formula & symmetry & case & measured & method & remark & result \\
\hline
MgO & Fm-3m & at 1.5 GPa & MgO (Fm-3m) at ambient pressure: volume 9.34 Å³/atom (300 K, diffraction) & r²SCAN+D4 & - & mean atomic volume 9 Å^3/atom \\
orthorhombic Si$_{2}$CSn & Fmm2 & uniaxial strain ε = -1% along [001] & - & rev-vdW-DF2 & - & strain energy per atom 0.889 meV atom⁻¹; uniaxial stress (tension positive) -1.486 GPa \\
hexagonal diamond silicon & - & (0001) biaxial strain, ε = +2% & unstrained Si (Fd-3m): transverse speed of sound 5.33 km/s, Debye temperature 658 K (value at 0 K) & PBEsol & - & polycrystalline shear wave velocity 5.132 km/s; Debye characteristic temperature from elastic data 614.9 K \\
trigonal AlNbCO & P3m1 & - & - & MACE-MPA-0 (machine-learned potential) & without LO-TO splitting & ω$_{max}$(Γ) 716 cm⁻¹ \\
rhombohedral Al$_{2}$PAs & R3m & - & - & LDA & - & harmonic mean of the directional hole effective masses 0.305 mₑ \\
monoclinic Na (sodium) & C2/m & - & Na (Im-3m): shear modulus 2.1 GPa (Voigt-Reuss-Hill average of measured elastic constants), transverse speed of sound 1620 m/s (at 12 MHz); Na (bcc, Im-3m): Young's modulus 6.8 GPa (298 K), Poisson's ratio 0.342, longitudinal speed of sound 3200 m/s & PET-OMAD-S (machine-learned potential) & doubtful & Hill-averaged shear modulus G$_{H}$ 2.77 GPa; Hill Young's modulus E$_{H}$ 7.46 GPa; total energy with respect to the body-centered cubic phase -1.35 meV atom⁻¹; Poisson's ratio (Voigt–Reuss–Hill average) 0.345; polycrystalline longitudinal sound velocity 3.345 km/s; polycrystalline shear wave velocity 1.626 km/s \\
trigonal SrGaSnH & P3m1 & uniaxial strain ε = +3% along [0001] & - & PBEsol & - & polycrystalline shear wave velocity 2.433 km/s; Debye characteristic temperature from elastic data 286.4 K \\
trigonal TaVC$_{2}$ & P3m1 & constrained to the TaSiC$_{2}$ lattice & - & PBEsol & - & electronic DOS in a window of about ±0.2 eV centered on the Fermi energy 0.802 states/eV per atom; mean Fermi velocity ⟨v$_{F}$⟩ 3.092 10⁵ m/s; ħω_p (directional average) 4.744 eV; intraband plasma frequency ω$_{p}$ (E ∥ ab) 3.655 eV; Drude plasma energy ħω_p along the c axis 6.387 eV; directionally averaged resistivity–mean free path product 8.529 10⁻¹⁶ Ω m² \\